At the PET-OMAD-S (machine-learned potential) level, VAl (space group Cmmm) (remark: doubtful: it relaxed to a cell whose proportions differ from the given one's by over 8%) shows a volume of 13.8 Å³/atom. According to DFT-PBEsol, NaYO2 (space group R3m) has a volume of 14.1 Å³/atom. When NaYO2 (C2/c) is measured, the volume is 13.62 Å³/atom (diffraction). According to AM05, ZrRuAu2 (space group P4/mmm) has a volume of 16.4 Å³/atom. At the DFT (r2SCAN) level, Ba2CaNbO6 (space group C2/m) (ε_[100] = -4.5%, uniaxial) shows a volume of 15.1 Å³/atom. According to M06-SX, SnAs (space group P6_3/mmc) has a volume of 23.6 Å³/atom. According to r2SCAN+D3(BJ), Ir3P3I5Cl (space group P31m) has a volume of 24.9 Å³/atom. According to DFT-PBEsol, GeSn6C (space group P3m1) has a volume of 28.1 Å³/atom. According to DFT (r2SCAN), Nb5Pt (space group Cmmm) has a volume of 17.4 Å³/atom. According to PET-OMat-S (machine-learned potential), Ti3Mo2Co (space group P4/mmm) has a volume of 14.9 Å³/atom. According to hybrid DFT (HSE06), BaPbNb2O6 (space group Fm-3m) (at 7.5 GPa) has a volume of 12.9 Å³/atom. According to hybrid DFT (HSE06), Sr2CN2F2 (space group P-3m1) has a volume of 16.9 Å³/atom. According to DFT-PBEsol, AlB2 (space group P6/mmm) (ε_[0001] = +1%, uniaxial) has a volume of 8.5 Å³/atom. At the DFT-PBEsol level, SrSF6 (space group C2/m) shows a volume of 17.4 Å³/atom. According to hybrid DFT (HSE06), YRuAl (space group P-62m) has a volume of 18.7 Å³/atom. According to DFT (LDA), VGa (space group Cmcm) (-0.75% isotropic strain within the (001) plane) has a volume of 13.3 Å³/atom. At the SevenNet-l3i5 (machine-learned potential) level, Pb2ZnSn3S6 (space group C2/m) shows a volume of 25.4 Å³/atom. At the DFT (r2SCAN) level, Sn5S3Se2 (space group C2/m) shows a volume of 25.6 Å³/atom. According to GFN1-xTB (tight binding), zinc-blende GaN (space group F-43m) (-1.2% biaxial strain in the (110) plane) has a volume of 12.7 Å³/atom. Experimentally, unstrained GaN (P63mc) has a volume of 11.52 Å³/atom (diffraction). At the DFT (LDA) level, MgPb2SnS4 (space group P2/m) shows a volume of 22.4 Å³/atom. At the WC level, Na3TeF (space group Pm-3m) shows a volume of 20.7 Å³/atom. At the DFT (r2SCAN) level, In2S3 (space group R-3) shows a volume of 23.1 Å³/atom. Experiment gives In2S3 (R-3c) a volume of 21.83 Å³/atom (diffraction). At the DFT (LDA) level, PdCu4In (space group F-43m) shows a volume of 12.9 Å³/atom. According to DFT (r2SCAN), ZrTiFeAl3 (space group R3m) (remark: doubtful) has a volume of 16.1 Å³/atom. At the DFT-PBEsol level, zinc-blende InBi shows a volume of 37.9 Å³/atom. When InBi (P4/nmm) is measured, the volume is 29.88 Å³/atom (diffraction).